Calculated properties

* gold scandium telluride AuScTe₂ (P3̄m1): DFT-r2SCAN cell volume per atom 26 Å3/atom
* intermetallic Ti₃Mo₅ (C2/m): EAM (force field) (remark: without LO-TO splitting) top zone-centre optical mode 309 cm^-1
* 9R Li (R3̄m): BLYP mean density of states in a window of roughly ±0.2 eV centred on EF 0.491 states/eV per atom, mean Fermi speed 7.666 10⁵ m/s, direction-averaged Drude plasma frequency 6.566 eV, intraband plasma frequency ωp (E ∥ ab) 6.552 eV, ωp ∥ c 6.595 eV, direction-averaged ρλ 9.437 10⁻¹⁶ Ω m² [observed: Li (Im-3m): plasma energy = 6.4 eV (by fitting optical data), plasma energy = 6.4 eV (Drude fit to optical data)]
* iron cobalt palladium boride FeCoPd₂B₂ (Fmm2), using the FeCoNi₂B₂ cell parameters: DFT-PBEsol mean density of states in a window of roughly ±0.2 eV centred on EF 0.817 states/eV per atom, spin polarization ratio near the Fermi energy -36.02 %, maximum site-projected spin moment 1.463 μ_B
* intermetallic AgMg₃ (P6₃/mmc), using the AgPb₃ cell parameters: DFT-PBE (remark: doubtful) mean density of states in a window of roughly ±0.2 eV centred on EF 0.405 states/eV per atom
* tantalum carbide TaC (P6₃/mmc): DFT-PBEsol mean density of states in a window of roughly ±0.2 eV centred on EF 0.440 states/eV per atom
* mercury ruthenium phosphide HgRuP₂ (R3m), pressurized to 3 GPa: DFT-r2SCAN cell volume per atom 20 Å3/atom
* vanadium niobium carbide VNbC₂ (P6̄m2), pressurized to 15 GPa: WC mean density of states in a window of roughly ±0.2 eV centred on EF 0.810 states/eV per atom, mean Fermi speed 2.930 10⁵ m/s, spin polarization ratio near the Fermi energy -0.39 %, maximum site-projected spin moment 0.352 μ_B
* zirconium tin sulfide ZrSn₃S₈ (R3̄m): DFT-PBE (remark: without LO-TO splitting) top zone-centre optical mode 316 cm^-1
* Ga₃N₂P (P3m1), (0001)-plane biaxial strain: +2.4%: DFT-PBEsol mean density of states in a window of roughly ±0.4 eV centred on EF 0.047 states/eV per atom, energy difference ΔE with respect to the unstrained lattice 12.03 meV per atom, ⟨σ∥⟩ (tension positive) 5.985 GPa
* Na5Sr2As3 (I4/mmm): DFT (LDA) (remark: doubtful: it includes the strain energy of another functional's geometry) formation energy -0.6 eV per atom
* In₅P₃As₂ (I4̄m2): DFT-HSE06 calculated lowest direct band-gap energy E_dir 1.010 eV [observed: In5P3As2 (alloy, F-43m): band gap = 0.93 eV (film, 4 K, photoluminescence)]
* titanium iron sulfide Ti₄FeS₈ (C2/m), pressurized to 10 GPa: DFT (LDA) mean density of states in a window of roughly ±0.4 eV centred on EF 0.453 states/eV per atom
* Al₂PAs (P4̄m2): GFN1-xTB (tight binding) cell volume per atom 21 Å3/atom
* tungsten molybdenum chromium nitride W₂MoCrN₄ (P3̄m1), [112̄0] axis strained uniaxially by -0.75%: DFT (LDA) (remark: doubtful) mean density of states in a window of roughly ±0.2 eV centred on EF 0.443 states/eV per atom, energy difference ΔE with respect to the unstrained lattice 0.961 meV per atom, tension-positive uniaxial stress -4.593 GPa
* intermetallic SrMg₂Al₂ (Cm): PET-OMat-S (machine-learned potential) B0 36 GPa
* B₂NSb (P6̄m2): DFT (LDA) cell volume per atom 14 Å3/atom
* Ni₂AsCl (P4mm), using the Cu₂AsCl cell parameters: rev-vdW-DF2 mean nearest-neighbor separation 2.367 Å, ⟨dNN⟩ (Ni site, 8-fold coordination) 2.451 Å
* platinum hafnium silicide Pt₄HfSi₃ (Pm): DFT-PBEsol ⟨dNN⟩ (Hf site, 8-fold coordination) 2.793 Å
* TiSi₂GeO₈ (P1̄), pressurized to 16 GPa: PET-OMAD-S (machine-learned potential) cell volume per atom 8 Å3/atom
* 1T-SnSe₂, (0001)-plane biaxial strain: +1.5%: rev-vdW-DF2 calculated electronic band gap 0.0 eV [observed: unstrained SnSe2 (CdI2 type, P-3m1): band gap = 1.03 eV (single crystal, 77 K, indirect, forbidden transitions, phonon energy ignored, optical absorption edge)]
* yttrium aluminum nitride YAlN₂ (P3m1): HSE06@PBE calculated electronic band gap 2.7 eV
* Hg₂STe (P4̄m2), under uniaxial strain of +1.5% in the [001] direction, other dimensions fixed: DFT-PBEsol energy difference ΔE with respect to the unstrained lattice 0.970 meV per atom, tension-positive uniaxial stress 0.880 GPa
* lithium indium selenide LiInSe₂ (R3̄m): DFT-PBEsol electron effective mass m* 0.36 m_e